DFT results

| crystal | symmetry | case | functional | atomic volume [Å³ per atom] | lab value |
|---|---|---|---|---|---|
| LiEu2Si3 | C2/m | - | PBE+U | 22.6 | - |
| ordered Ga0.75Al0.25N | P-43m | +1% biaxial strain parallel to (001) | PBEsol | 11.2 | - |
| Y3Sc2In3N8 | Cm | +2% biaxial strain parallel to (010) | r2SCAN | 13.5 | - |
| ScBP2 | P-3m1 | at a pressure of 5 GPa | PBEsol | 14.1 | - |
| cubic perovskite CsCdBr3 | Pm-3m | - | r2SCAN | 34.2 | volume = 30.28 Å³/atom (diffraction) |
| ordered W0.25Mo0.75 | P2/m | - | EAM (force field) | 15.8 | - |
| W3Re | Immm | uniaxial strain ∥ [010]: -0.8% | r2SCAN | 15.6 | - |
| cubic TiS2 | Fd-3m | at a pressure of 8 GPa | PET-OMAD-S (machine-learned potential) | 16.3 | TiS2 (C2/m) at ambient pressure: volume = 39.12 Å³/atom (diffraction) |